Computed values

We ran DFT (r2SCAN) on Br1 Mo1 N1 in C2/m and found that its calculated minimum direct band gap is 0.31 eV.
We ran DFT (r2SCAN) on SrAs2O6 in P63/mcm and found that its calculated bandgap energy is 4.39 eV.
When Rb2 S2 Te1 Ti1 in C2/m is calculated with HSEsol, the calculated bandgap energy is 1.69 eV.
We ran DFT (r2SCAN) on Li1 Mn1 S2 in I-42d and found that its density is 2.57 g cm⁻³, its signed distance to the hull of all other phases (positive above) is 131 meV atom⁻¹, its cohesive energy per atom is 3.71 eV atom⁻¹ and its density of states at the Fermi energy is 0.35 per eV per atom.
We ran r²SCAN+rVV10 on Bi1 Ca1 Cu1 in P6<sub>3</sub>mc and found that its calculated bandgap energy is 0.00 eV.
When Cl1 Gd1 O4 Sb2 in P4/mmm is calculated with r²SCAN+rVV10, the density is 6.64 g cm⁻³ and the cohesive energy per atom is 5.05 eV atom⁻¹.
We ran DFT (r2SCAN) on Ac2Pt3Si5 in Ibam and found that its atomic volume is 19.0 A^3/atom.
When gadolinium aluminate perovskite in Pnma is calculated with DFT (r2SCAN), the atomic volume is 10.4 A^3/atom. In experiments on GdAlO3 (Pnma), the volume is 10.38 Å³/atom (295 K, diffraction).
We ran DFT (r2SCAN) on Ag2 Hg1 I2 S1 in Cmc2<sub>1</sub> and found that its atomic volume is 31.7 A^3/atom. When it is measured, the volume is 30.60 Å³/atom (diffraction).
When RhPSe in P213 is calculated with GW (G0W0@r²SCAN), the calculated bandgap energy is 1.82 eV.
When B3 H13 Mg2 in C2 is calculated with r²SCAN, harmonic, the lowest zone-centre optical mode frequency calculated with r2SCAN (negative if imaginary) is 70 cm⁻¹, the highest zone-centre mode frequency from r²SCAN, neglecting LO–TO splitting is 2458 cm⁻¹, the lowest cell-doubling phonon frequency (r2SCAN, negative if imaginary) is 11 cm⁻¹, the frequency of the leading phonon instability in r²SCAN (negative, 0 if no mode is unstable) is 0 cm⁻¹, the highest lattice vibrational frequency from the r2SCAN meta-GGA is 2465 cm⁻¹ and the centre of gravity of the r²SCAN vibrational density of states is 1067 cm⁻¹.
We ran hybrid DFT (HSE06) on F6 Pb1 Zn1 in R-3 and found that its calculated bandgap energy is 4.09 eV.